Calculated properties

## PbFCl-type NdSeF
r²SCAN results
shear modulus: 48 GPa
Young's modulus: 123 GPa

## LaAu8Bi3 [R3m]
r²SCAN results
shear modulus: 20 GPa
Young's modulus: 57 GPa

## monoclinic Cs2Mg3SnP4 [Cm, monoclinic]
r²SCAN results
shear modulus: 23 GPa
Young's modulus: 58 GPa

## orthorhombic BaAg4Ga2 [Cmmm, orthorhombic]
r²SCAN results
shear modulus: 24 GPa
Young's modulus: 65 GPa

## triclinic Ni6O7 [P-1, triclinic]
r²SCAN results
shear modulus: 89 GPa
Young's modulus: 229 GPa

## triclinic Fe2Al13 [P-1, triclinic]
r²SCAN results
shear modulus: 57 GPa
Young's modulus: 144 GPa

## Heusler ScCu2Ga [Fm-3m, cubic]
r²SCAN results
shear modulus: 46 GPa
Young's modulus: 122 GPa

## cubic ZnMnCr4S8 [F-43m, cubic]
r²SCAN results
shear modulus: 42 GPa

## HfSe [P-6m2]
r2SCAN+rVV10 results
shear modulus: 85 GPa
Young's modulus: 213 GPa

## Ti3CrAl2 [P-3m1]
r²SCAN results
shear modulus: 83 GPa
Young's modulus: 198 GPa

## monoclinic SrMnCl4 [P2/c, monoclinic]
r2SCAN+U+rVV10 results
shear modulus: 14 GPa
Young's modulus: 38 GPa

## triclinic ordered SrHf0.75Ti0.25O3 [P-1, triclinic]
r²SCAN results
shear modulus: 94 GPa
Young's modulus: 238 GPa

## MnNi3Ga [Cmmm]
r²SCAN results
shear modulus: 82 GPa
Young's modulus: 212 GPa

## Y2GeCl2 [R-3m]
r2SCAN+D4 results
shear modulus: 17 GPa
Young's modulus: 41 GPa

## tetragonal Rb2NiO2 [I4/mmm, tetragonal]
r2SCAN+U results
shear modulus: 13 GPa
Young's modulus: 34 GPa

## HgPb7 [Fm-3m]
r²SCAN results
shear modulus: 7 GPa
Young's modulus: 20 GPa

## tetragonal ordered FeGe0.5Si0.5 [P4/mmm, tetragonal]
r²SCAN results
shear modulus: 85 GPa
Young's modulus: 228 GPa

## AlB2-type chromium diboride [P6/mmm, hexagonal]
r²SCAN results
shear modulus: 198 GPa
Young's modulus: 460 GPa
measured: shear modulus 175 GPa (single crystal, 300 K, rectangular parallelepiped resonance), Young's modulus 540 GPa

## orthorhombic La3Rh2Ge3 [Cmcm, orthorhombic]
r²SCAN results
shear modulus: 23 GPa
Young's modulus: 62 GPa

## tetragonal BaNb7O9 [P4/mmm, tetragonal]
r²SCAN results
shear modulus: 131 GPa
Young's modulus: 328 GPa

## ScRu3Al2 [P-3m1]
GGA-PBEsol results
shear modulus: 84 GPa
Young's modulus: 221 GPa

## B20 TcSi
r²SCAN results
shear modulus: 107 GPa
Young's modulus: 280 GPa

## rhombohedral Ba4CaMn2MoO12 [R3m, rhombohedral]
r2SCAN+U results
shear modulus: 28 GPa
Young's modulus: 77 GPa

## orthorhombic YMoC2 [Pnma, orthorhombic]
GGA-PBEsol results
shear modulus: 114 GPa
Young's modulus: 290 GPa

## Ca3Ti2Si3O12 [Ia-3d]
r²SCAN results
shear modulus: 79 GPa
Young's modulus: 202 GPa

## tetragonal K2HgSiTe4 [I-42m, tetragonal]
r²SCAN results
shear modulus: 10 GPa
Young's modulus: 26 GPa

## Ho3GaTe2 [C2/m]
r2SCAN+rVV10 results
shear modulus: 38 GPa
Young's modulus: 94 GPa

## orthorhombic KSrNb2O6F [Imma, orthorhombic]
r²SCAN results
shear modulus: 88 GPa
Young's modulus: 219 GPa

## orthorhombic Zr3AlN [Cmcm, orthorhombic]
r²SCAN results
shear modulus: 97 GPa
Young's modulus: 239 GPa

## Ca3Al [Pnma]
r²SCAN results
shear modulus: 14 GPa
Young's modulus: 36 GPa

## monoclinic Tl2Sn2S5 [C2/c, monoclinic]
r2SCAN+rVV10 results
shear modulus: 15 GPa
Young's modulus: 40 GPa

## monoclinic HfTeSe4 [P2/m, monoclinic]
r2SCAN+rVV10 results
shear modulus: 21 GPa
Young's modulus: 51 GPa